Calculated properties

Q: What does MACE-MPA-0 (machine-learned potential) give for In₂BAlSbAs₃ [Cm]?
A: The formation energy is 0.06 eV per atom.

Task: estimate the MACE-MPA-0 (machine-learned potential) result for CdMn₂ZnTe₄ [Cm].
Answer: formation energy -0.32 eV per atom

Task: estimate the PET-OMat-S (machine-learned potential) result for TiWAl₄ [F222].
Answer: formation energy -0.14 eV per atom

Q: What does PBEsol give for Hf₂MoTi₂N₅ [Imm2] (remark: doubtful: it includes the strain energy of another functional's geometry)?
A: The formation energy is -1.62 eV per atom.

Task: estimate the SevenNet-0 (machine-learned potential) result for zinc-blende CdS [F4̄3m] (remark: doubtful: it includes the strain energy of another functional's geometry).
Answer: formation energy -0.63 eV per atom
In experiments on it, the formation enthalpy is -147.6 kJ/mol, or -0.7651 eV/atom (powder, 298 K, oxide melt drop solution calorimetry).

Task: estimate the rev-vdW-DF2 result for an isolated sheet of MoTaSe₄.
Answer: formation energy -0.64 eV per atom

Q: What does LDA give for W2Sn2SSe7 [Pm]?
A: The formation energy is -0.36 eV per atom.

Task: estimate the MACE-MPA-0 (machine-learned potential) result for LiAgTa2O6 [R3].
Answer: formation energy -2.50 eV per atom

Task: estimate the LDA result for an isolated sheet of BiSbTe₃.
Answer: formation energy -0.10 eV per atom

Q: What does r²SCAN give for BaZnOSe [Pm] (remark: doubtful: it includes the strain energy of another functional's geometry)?
A: The formation energy is -1.86 eV per atom.

Q: What does PBE give for CsPbIClBr [Pmmm]?
A: The formation energy is -1.35 eV per atom.

Q: What does PBEsol give for LiAlSbNbO₆ [Pm]?
A: The formation energy is -2.38 eV per atom.

Task: estimate the PBE result for AlTaO₄ [P4̄m2].
Answer: formation energy -2.72 eV per atom

Task: estimate the MACE-MPA-0 (machine-learned potential) result for HfCrTiN₃ [P3m1] (remark: not the ground state).
Answer: formation energy -1.34 eV per atom

Q: What does PBE+D4 give for Zn₂Cl₃Br [P3m1]?
A: The formation energy is -1.16 eV per atom.

Q: What does LDA give for NbW₂RuO₈ [Cmmm] (remark: doubtful: it includes the strain energy of another functional's geometry)?
A: The formation energy is -2.30 eV per atom.

Task: estimate the PBE result for CsKI2 [P-3m1].
Answer: formation energy -1.60 eV per atom

Task: estimate the PBE result for Ba₂ZrTiO₆ [P4/mmm].
Answer: formation energy -3.18 eV per atom

Task: estimate the r²SCAN+rVV10 result for In₃AlB₂N₆ [Amm2] (remark: doubtful: it includes the strain energy of another functional's geometry).
Answer: formation energy -0.11 eV per atom

Task: estimate the SevenNet-0 (machine-learned potential) result for HfZrSi₂O₈ [Pmmm].
Answer: formation energy -2.76 eV per atom

Task: estimate the PBE+D3(BJ) result for ZnSnO₂ [P4mm].
Answer: formation energy -1.13 eV per atom

Q: What does PBEsol give for Hg4SSe2Te [P3m1]?
A: The formation energy is -0.17 eV per atom.

Q: What does PET-OMAD-S (machine-learned potential) give for CdTe5 [Pmna]?
A: The formation energy is 0.07 eV per atom.

Q: What does SevenNet-0 (machine-learned potential) give for Ge₃SSe₅ [P3m1] (remark: doubtful: it includes the strain energy of another functional's geometry)?
A: The formation energy is -0.20 eV per atom.